First-principles data

## cubic strontium titanate, -2% isotropic strain within the (001) plane
DFT (r2SCAN) results
calculated band gap: 2.22 eV
experiment: unstrained SrTiO3 (Pm-3m): band gap = 3.2 eV (powder, photoelectrochemical photocurrent spectrum)

## wurtzite GaSb (P63mc)
DFT (PBE) results
formation enthalpy: -0.15 eV/atom
experiment: GaSb (F-43m): formation enthalpy = -41.8 kJ/mol, or -0.217 eV/atom (298 K)

## rhombohedral Ge₃Sn₃N₈ (R3)
PET-OMat-S (machine-learned potential) results
formation enthalpy: 0.18 eV/atom

## cubic Sr₄P₃ (I4̄3d)
DFT (PBEsol) results
remark: doubtful
D(E) averaged from about 0.4 eV below to about 0.4 eV above E_F: 0.614 states/eV per atom

## rhombohedral Sn₂Ge₃Se₃Te₂ (R3m), under uniaxial strain of +2.4% in the [010] direction, other dimensions fixed
DFT (PBE) results
calculated band gap: 0.40 eV

## WReS4, sheet
DFT (PBEsol) results
average nearest-neighbor distance: 2.389 Å
z_max − z_min of the atomic positions: 3.437 Å
a: 3.139 Å
lattice parameter b: 5.625 Å
average of the 8 shortest interatomic distances from the Re site: 2.488 Å

## tetragonal magnesium orthotitanate, -4.5% isotropic strain within the (001) plane
AM05 results
remark: doubtful
hole eff. mass (directional harmonic avg.): 1.849 m₀

## tetragonal MgHg₄Se₅ (I4̄m2)
PBE0 results
calculated band gap: 0.85 eV